Formula & Symmetry & Case & Method & Remark & Result & lab value \\
\hline
Mg₃Cd₅Si₄ & P-43m & - & HSE06 & - & computed band gap 0.00 eV & - \\
TaSn₂SSe₅ & Cm & 2D form, 1 layer & HSE06+D3(BJ) & doubtful: it includes the strain energy of another functional's geometry & formation energy -0.44 eV/atom & - \\
In₂Al₄PAs₅ & Cm & Si atom occupying an As lattice site (SiAs) (site 3 of 5), 1 in 15 & r2SCAN & - & lattice constant a 13.60 Å; lattice constant b 4.048 Å; lattice constant c 11.64 Å; mean distance from the doped site to its 4 nearest neighbours 2.499 Å; change in volume per atom 0.036 % & - \\
AgPd₂₃Cu₈B₄ & P4mm & - & r2SCAN & - & lattice constant a 7.917 Å; lattice constant c 7.951 Å & - \\
MgCd2SSe2 & Cm & Te substituting for Se (site 4 of 4), 1 in 12 & HSE06 & doubtful: it includes the strain energy of another functional's geometry & substitution energy 0.67 eV & - \\
Ga₈AsP₃Sb₄ & C2/m & - & r2SCAN & - & density 6.178 g/cm³; mean distance to the nearest neighbour 2.650 Å; lattice constant a 12.94 Å; lattice constant b 7.497 Å; lattice constant c 7.981 Å; β of the conventional cell 122.6 ° & - \\
(11-20)-oriented KTlAu₂Te₂ surface & P-3m1 & 4.7 Å film & HSE06 & - & ionization energy 4.36 eV & - \\
Ge₂S₂SeTe & Pm & - & r2SCAN+D3(BJ) & - & density of states within about 0.4 eV of the Fermi level 0.252 states/eV per atom & - \\
NpRu₂Si₂ & I4/mmm & - & LDA & - & density of states within about 0.2 eV of the Fermi level 2.287 states/eV per atom; spin polarisation near the Fermi level 75.01 %; largest spin moment on one atom 3.273 μB & ordered moment = 1.5 μB (for Np) \\
(010)-oriented ScZnSn surface & Pnma & 8.6 Å film & HSEsol & - & density of states within about 0.2 eV of the Fermi level 0.442 states/eV per atom & - \\
KAuCl2 & P63/mmc & - & r2SCAN & - & volume 37.5 Å³/atom & - \\
In7GaP7Sb & Cm & neutral Sb-on-P antisite (site 5 of 7), 32-atom cell, from the pure elements & HSE06 & doubtful: it includes the strain energy of another functional's geometry & formation energy 0.75 eV & - \\